{"formula": "chalcopyrite LiGaTe₂", "sg": "No. 122", "xc": "HSE06", "calculated direct band gap [eV]": 2.62, "experiment": "band gap = 2.41 eV (chalcopyrite, single crystal, 298 K)"}
{"formula": "TaRuSb", "sg": "F-43m", "xc": "HSE06", "calculated direct band gap [eV]": 2.59}
{"formula": "BaLuAgSe₃", "sg": "No. 63", "xc": "HSE06", "calculated direct band gap [eV]": 2.38}
{"formula": "Ba(O₂)₂", "sg": "No. 2", "xc": "PBE0", "calculated direct band gap [eV]": 3.36, "theoretical density [g/cm3]": 3.76, "ΔE vs. competing phases [meV per atom]": 57}
{"formula": "Ca3Hf2O7", "sg": "Cmc21", "xc": "HSE06", "calculated direct band gap [eV]": 6.26, "bandgap calculated with spin–orbit coupling (SOC) [eV]": 6.14}
{"formula": "CdGaSbS", "sg": "No. 31", "xc": "HSE06", "calculated direct band gap [eV]": 1.00}
{"formula": "CaAl₂O₄", "sg": "No. 11", "xc": "r2SCANh", "calculated direct band gap [eV]": 6.79, "theoretical density [g/cm3]": 3.66, "ΔE vs. competing phases [meV per atom]": -14, "experiment": "CaAl2O4 (P21/c): density = 2.98 g/cm³ (printed as relative density)"}
{"formula": "pyrochlore Bi₂Sn₂O₇", "xc": "HSE06", "calculated direct band gap [eV]": 4.21}
{"formula": "Mg₃AsN", "sg": "No. 140", "xc": "HSE06", "calculated direct band gap [eV]": 2.24, "theoretical density [g/cm3]": 3.61}
{"formula": "BSe", "sg": "No. 166", "xc": "HSE06", "calculated direct band gap [eV]": 3.95}
{"formula": "Bi₃ScSe₆", "sg": "No. 11", "xc": "HSE06", "calculated direct band gap [eV]": 1.38}
{"formula": "BiTeCl", "sg": "No. 186", "xc": "HSE06+D3", "calculated direct band gap [eV]": 1.71, "bandgap calculated with spin–orbit coupling (SOC) [eV]": 0.66, "theoretical density [g/cm3]": 6.61, "ΔE vs. competing phases [meV per atom]": 1, "experiment": "band gap = 0.7 eV (polar hexagonal layered, optical spectroscopy)"}
{"formula": "ordered Hg₀.₅Zn₀.₅Se₀.₅S₀.₅", "sg": "No. 160", "xc": "HSE06", "calculated direct band gap [eV]": 1.19, "bandgap calculated with spin–orbit coupling (SOC) [eV]": 1.14}
{"formula": "Mn₇(PO₄)₆", "sg": "No. 2", "xc": "HSE06", "calculated direct band gap [eV]": 2.03}
{"formula": "InAl₂N₃", "sg": "No. 36", "xc": "HSEsol", "calculated direct band gap [eV]": 3.61, "bandgap calculated with spin–orbit coupling (SOC) [eV]": 3.61, "theoretical density [g/cm3]": 5.02, "ΔE vs. competing phases [meV per atom]": 5}
{"formula": "beta-BaB₄O₇", "xc": "HSE06", "calculated direct band gap [eV]": 8.54}